{"formula": "ZrHfO4", "sg": "P4/mmm", "xc": "DFT-r2SCAN", "volume [Å³/atom]": 11}
{"formula": "InSbSeTe2", "case": "atomically thin sheet, in the unit cell of BiSbSeTe2", "xc": "DFT-PBEsol", "remark": "doubtful", "ionisation energy [eV]": 4.8}
{"formula": "Ga3In3P2As4", "sg": "Pm", "xc": "MACE-MPA-0 (machine-learned potential)", "lowest q = 0 optical phonon frequency ν_opt (minus sign if imaginary) [cm⁻¹]": 46.07}
{"formula": "ordered InP0.2As0.8", "sg": "I-4", "case": "+2% biaxial strain parallel to (001)", "xc": "DFT-PBEsol", "remark": "without LO-TO splitting", "highest-frequency Γ mode without LO–TO splitting [cm⁻¹]": 297}
{"formula": "magnesium zinc sulfide (MgZn5S6)", "sg": "Cm", "case": "+3% axial strain along [001] at fixed cross-section", "xc": "GLLB-SC", "calculated E_g^dir [eV]": 3.539}
{"formula": "intermetallic TiGaAl", "sg": "I41md", "case": "+2% uniaxial strain parallel to [001]", "xc": "DFT-PBEsol", "electronic density of states near the Fermi level (within about 0.4 eV) [states/eV per atom]": 0.443, "energy difference ΔE with respect to the unstrained lattice [meV atom⁻¹]": 3.412, "tension-positive uniaxial stress [GPa]": 3.786}
{"formula": "Cu3In4", "sg": "I4/mmm", "case": "+3% biaxial strain in the (100) plane, other dimensions held", "xc": "PET-OMat-S (machine-learned potential)", "energy difference ΔE with respect to the unstrained lattice [meV atom⁻¹]": 11.49, "average in-plane stress (σ_xx + σ_yy)/2 (tensile > 0) [GPa]": 2.777}
{"formula": "AuGaBi2", "sg": "P4/mmm", "xc": "DFT-PBEsol", "volume [Å³/atom]": 24}
{"formula": "tin selenide (SnSe2)", "sg": "I-42d", "case": "in the unit cell of GeSe2", "xc": "DFT-PBE", "lowest q = 0 optical phonon frequency ν_opt (minus sign if imaginary) [cm⁻¹]": 43.11}
{"formula": "ordered TiS0.5Se1.5", "sg": "P3m1", "xc": "PBE+D3(BJ)", "lattice constant a [Å]": 3.445, "c lattice constant [Å]": 11.59, "volumetric mass density [g/cm^3]": 5.084, "average nearest-neighbor distance [Å]": 2.496}
{"formula": "LaIr3Si2", "sg": "P6/mmm", "xc": "DFT-PBEsol", "formation energy [eV/atom]": -1.0}
{"formula": "vanadium zirconium carbide (VZrC2)", "sg": "P4/mmm", "xc": "DFT-PBE", "elastic stiffness constant C13 [GPa]": 106.5, "elastic stiffness constant C33 [GPa]": 529.4, "elastic stiffness constant C44 [GPa]": 156.8, "Drude ħω_p (rms average over x, y and z) [eV]": 4.500, "Drude plasma frequency for light polarized in the basal plane [eV]": 4.014, "Drude plasma energy ħω_p along the c axis [eV]": 5.342}
{"formula": "InBN2", "sg": "P-6m2", "xc": "rev-vdW-DF2", "remark": "doubtful", "c lattice constant [Å]": 5.181}
{"formula": "bcc Fe", "xc": "LDA (VWN)", "electronic density of states near the Fermi level (within about 0.2 eV) [states/eV per atom]": 1.003, "avg. Fermi velocity v_F [10⁵ m/s]": 3.968, "spin polarization near the Fermi level [%]": 44.33, "maximum atom-resolved spin moment [μ_B]": 2.158, "experiment": "ordered moment = 2.22 μB (bcc, for Fe, polarised neutron diffraction)"}
{"formula": "CrNbS4", "sg": "Cmmm", "xc": "DFT-PBE", "electronic density of states near the Fermi level (within about 0.2 eV) [states/eV per atom]": 0.430, "spin polarization near the Fermi level [%]": 42.12, "maximum atom-resolved spin moment [μ_B]": 2.634}
{"formula": "Ti2WMoSi4", "sg": "Pmm2", "case": "+3% biaxial strain in the (001) plane", "xc": "DFT-r2SCAN", "electronic density of states near the Fermi level (within about 0.2 eV) [states/eV per atom]": 0.380}
{"formula": "intermetallic Mo2Al", "sg": "Fm-3m", "xc": "DFT (LDA)", "remark": "doubtful: it includes the strain energy of another functional's geometry", "formation energy [eV/atom]": 1.0}
{"formula": "strontium lead oxide (Sr2PbO4)", "sg": "Pbam", "case": "+1.5% axial strain along [100] at fixed cross-section", "xc": "DFT-PBEsol", "average nearest-neighbor distance [Å]": 2.292, "shortest Pb nearest-neighbour distance [Å]": 2.134, "longest Pb–neighbour distance in the first coordination sphere [Å]": 2.305}
{"formula": "barium tantalum oxide (BaTaO3)", "sg": "Pm-3m", "case": "-2% biaxial strain parallel to (111)", "xc": "DFT-r2SCAN", "lattice constant a [Å]": 4.068, "volumetric mass density [g/cm^3]": 9.043, "average nearest-neighbor distance [Å]": 2.195, "shortest Ta nearest-neighbour distance [Å]": 2.034, "longest Ta–neighbour distance in the first coordination sphere [Å]": 2.034, "strain along the (111) plane normal [%]": 1.936}
{"formula": "PbSnSeTe", "sg": "P4/mmm", "case": "+1.5% uniaxial strain parallel to [001]", "xc": "PET-OMAD-S (machine-learned potential)", "energy difference ΔE with respect to the unstrained lattice [meV atom⁻¹]": 2.349, "tension-positive uniaxial stress [GPa]": 1.634}
{"formula": "intermetallic MnRu", "sg": "Pm-3m", "xc": "WC", "magnetic moment per atom [μB per atom]": 1.5}
{"formula": "Li2TlAl", "sg": "Fm-3m", "xc": "vdW-DF2", "bulk elastic modulus [GPa]": 25}
{"formula": "nickel oxide (NiO)", "sg": "R-3m", "case": "-2.4% uniaxial strain parallel to [0001]", "xc": "rigid-ion Morse (force field)", "volume [Å³/atom]": 9, "experiment": "unstrained NiO (Fm-3m): volume = 9.08 Å³/atom (diffraction)"}
{"formula": "cobalt nickel silicide (CoNiSi2)", "sg": "Pmm2", "xc": "DFT-PBE", "magnetic moment per atom [μB per atom]": 0.1}
{"formula": "bismuth indium gallium oxide (BiIn2GaO6)", "sg": "R3", "xc": "DFT-PBE", "bulk elastic modulus [GPa]": 130}
{"formula": "lanthanum zinc titanium oxide (La2ZnTiO6)", "sg": "R-3", "case": "-3% biaxial strain parallel to (0001)", "xc": "DFT (LDA)", "directional harmonic mean hole mass ⟨1/m_h*⟩⁻¹ [m_0]": 0.796}
{"formula": "In4NPAs2", "sg": "P1", "case": "Cm ordering, 54% unlike pairs", "xc": "AM05", "volume [Å³/atom]": 24}
{"formula": "rock salt ZrN", "xc": "DFT (LDA)", "volume [Å³/atom]": 12, "experiment": "volume = 11.99 Å³/atom (diffraction)"}
{"formula": "alpha-MoNiO4", "xc": "DFT-r2SCAN", "magnetic moment per atom [μB per atom]": 0.3}
{"formula": "cobalt oxide (CoO)", "sg": "R3m", "case": "-3% biaxial strain parallel to (0001)", "xc": "DFT-r2SCAN", "maximum atom-resolved spin moment [μ_B]": 2.321, "experiment": "unstrained CoO (NaCl type): ordered moment = 3.8 μB (for Co, low temperature, type 2 structure, moment 11.5 deg from [001], neutron diffraction)"}
{"formula": "ordered Cd0.625Hg0.375Te", "sg": "Pm", "case": "+3% biaxial strain parallel to (010)", "xc": "PET-OMAD-S (machine-learned potential)", "volume [Å³/atom]": 35}
{"formula": "Li6PBi", "sg": "P-6m2", "xc": "PBE0", "calculated band gap [eV]": 1.3}